r2SCAN+U ΔSCF, scaled to measurement run on witherite (barium carbonate) in Pnma finished: predicted lowest Ce³⁺ 4f → 5d excitation energy = 3.68 eV
PBEsol ΔSCF, scaled to measurement run on NaYZn(SO4)3 in R3c finished: predicted lowest Ce³⁺ 4f → 5d excitation energy = 3.82 eV
r2SCAN+U ΔSCF, scaled to measurement run on KSrY(BO3)2 in R3m finished: predicted lowest Ce³⁺ 4f → 5d excitation energy = 3.52 eV
r2SCAN+U ΔSCF, scaled to measurement run on yttrium orthoaluminate (YAlO3) in Ia-3, site: Y1 finished: predicted lowest Ce³⁺ 4f → 5d excitation energy = 2.76 eV